DFT results

Experimentally, GeS0.25Se0.75 (alloy, Pnma) has a band gap of 1.27 eV (nanostructure, diffuse reflectance). We ran DFT (LDA) on Cl substituting for S in Ge4SSe3 (P21) (1 in 4) and found that its calculated widest DOS gap near the Fermi level E$_{F}$ is 0.785 eV and its calculated ε(lowest unoccupied) − ε(highest occupied) is 0.000 eV.

We ran DFT (r2SCAN) on the (101) face of tetragonal Rh$_{5}$Ni$_{4}$ (#139) (thickness t = 6.6 Å) and found that its surface energy is 2.37 J/m².